Computed values

## Li2BeSiS4 [Pc]
HISS results
computed band gap by HISS: 5.21 eV
computed excess of the least direct gap over the band gap by HISS: 0.10 eV

## CuZn2AlTe4 [No. 121]
HISS results
computed band gap by HISS: 2.60 eV
computed excess of the least direct gap over the band gap by HISS: 0.00 eV

## CuMg2AlSe4 [No. 121]
HISS results
computed band gap by HISS: 3.30 eV
computed excess of the least direct gap over the band gap by HISS: 0.00 eV

## ScGaO3 [No. 12]
HISS results
computed band gap by HISS: 6.35 eV
computed excess of the least direct gap over the band gap by HISS: 0.00 eV

## CuCd2GaTe4 [No. 121]
HISS results
computed band gap by HISS: 1.68 eV
computed excess of the least direct gap over the band gap by HISS: 0.00 eV

## Pb2WO5 [No. 14]
HISS results
computed band gap by HISS: 4.32 eV
computed excess of the least direct gap over the band gap by HISS: 0.04 eV
experimental value: Pb2WO5 (C2/m): band gap = 3.9 eV (powder, UV/Vis reflectance absorption edge)

## As4S4 [No. 15]
HISS results
computed band gap by HISS: 2.67 eV
computed excess of the least direct gap over the band gap by HISS: 0.18 eV
experimental value: As4S4 (α-realgar, P21/c): band gap = 2.4 eV

## ilmenite-type ZnSnO3 [No. 148]
HISS results
computed band gap by HISS: 4.42 eV
computed excess of the least direct gap over the band gap by HISS: 0.06 eV
experimental value: band gap = 3.7 eV (powder, optical absorption)